Computed values

[PET-OMat-S (machine-learned potential)] ZrSc3Ag4Ga4 [C2/m]: arithmetic mean of the Voigt and Reuss shear moduli = 40.97 GPa, Young's modulus (Voigt–Reuss–Hill average) = 105.7 GPa, largest normal-mode wavenumber at the simulation cell's Brillouin-zone center = 242.9 cm⁻¹, ΔE_mix vs. P63/mmc ScAgGa and P63/mmc ZrAgGa = 0.869 meV/atom, Poisson's ratio νH in the Hill approximation = 0.290, polycrystalline longitudinal elastic wave velocity vl = 4.474 km s⁻¹
[DFT (LDA)] orthorhombic LiMgInO3 [Imm2]: mean atomic volume = 10.1 Å³ per atom
[DFT-PBEsol] cubic LiYAuIn [F-43m]: arithmetic mean of the Voigt and Reuss shear moduli = 47.63 GPa, Young's modulus (Voigt–Reuss–Hill average) = 120.2 GPa, C11 = 122.1 GPa, C12 = 65.24 GPa, C44 = 67.32 GPa, Poisson's ratio νH in the Hill approximation = 0.262
[DFT-PBEsol] cubic Ba4O3 [P-43m], +3.6% isotropic strain within the (111) plane: mean atomic volume = 31.6 Å³ per atom
[rSCAN] tetragonal TiAgGa2 [P4/mmm]: heat of formation = -0.30 eV per atom
[DFT-HSE06] trigonal Si6GeC5 [P31m], applied [1-100]–[0001] shear of +1.5%: mean distance to the closest neighbouring atom = 1.932 Å, minimum first-shell coordination distance d_min of Si = 1.868 Å, longest Si–neighbour distance in the first coordination sphere = 1.969 Å
[DFT-r2SCAN] tetragonal CdAu2Al [P4/mmm]: bulk resistivity at room temperature = 11.9 μΩ·cm
[DFT-r2SCAN] rhombohedral IrRu [R-3m]: D(E) averaged from about 0.2 eV below to about 0.2 eV above EF = 0.875 states/eV per atom, mean Fermi velocity ⟨vF⟩ = 7.226 10⁵ m/s, free-carrier plasma energy averaged over all directions = 10.04 eV, intraband plasma energy for polarisation parallel to the basal plane = 10.21 eV, intraband plasma energy for polarisation parallel to the c axis = 9.701 eV, ⟨ρλ⟩ (orientational average) = 4.002 10⁻¹⁶ Ω m²
[DFT-r2SCAN] tetragonal Mo2IrNi [P4/mmm]: C13 = 220.5 GPa, C33 = 456.2 GPa, C44 = 176.3 GPa, Poisson's ratio νH in the Hill approximation = 0.295, polycrystalline longitudinal elastic wave velocity vl = 6.009 km s⁻¹, speed of sound (shear waves, polycrystal) = 3.238 km s⁻¹
[DFT (LDA)] tetragonal Li2TlAsS4 [I-42m]: heat of formation = -0.81 eV per atom
[LAK] YRu6P4 [P-6m2]: heat of formation = -0.80 eV per atom
[DFT-r2SCAN] MnCN2 [R-3m]: lattice parameter along the a axis = 3.324 Å, c = 14.28 Å, ρ = 3.463 g/cm³, mean distance to the closest neighbouring atom = 1.481 Å; vs lab value: a = 3.358, c = 14.347 Å (293 K, X-ray diffraction)
[DFT-PBEsol] wurtz-stannite Ag2CdSiS4, -0.8% isotropic strain within the (010) plane: calculated minimum vertical band gap = 1.041 eV; vs lab value: unstrained Ag2CdSiS4 (Pmn21): band gap 2.56 eV (powder, diffuse reflectance)
[PET-OMAD-S (machine-learned potential)] rhombohedral AgPdSn [R-3m] (remark: without LO-TO splitting): highest Γ-point phonon frequency = 213 cm⁻¹
[DFT-PBEsol] tetragonal BeCu2GeS4 [I-42m]: harmonic average of the effective mass of holes over crystal directions = 0.313 m₀
[DFT-PBEsol] rhombohedral Zr2V2W3 [R-3m]: calculated band-gap energy = 0.00 eV